Calculated properties

crystal  symmetry  measured  functional  volume [Å³ per atom]
chalcopyrite CdSiAs2  -  -  r²SCAN  23.9
Ba6BiB3S12  P21/c  volume = 25.68 Å³/atom (293 K, diffraction)  GGA-PBEsol  24.6
TaCl4  C2/m  volume = 24.57 Å³/atom (diffraction)  HSEsol  26.9
D022 VNi3  -  volume = 11.14 Å³/atom (diffraction)  GGA-PBE  11.2
chalcopyrite ZnGeAs2  I-42d  volume = 22.40 Å³/atom (diffraction)  BEEF-vdW  24.0
B8 Na2 O13  P21/c  volume = 10.60 Å³/atom (diffraction)  r2SCAN0  10.3
Hf3Ge2  P4/mbm  -  r²SCAN  18.8
zinc-blende CdS  F-43m  volume = 24.81 Å³/atom (diffraction)  RPBE  27.1
alpha-CdSO4  -  volume = 12.12 Å³/atom (diffraction)  rVV10  12.5
beta-Ti3Au  -  volume = 16.54 Å³/atom (diffraction)  revPBE  17.0
Cs1 Sb1 Se2  P21/c  volume = 35.65 Å³/atom (diffraction)  GGA-PBE  38.2
P2 S6 Zn2  C2/m  -  optB86b-vdW  19.8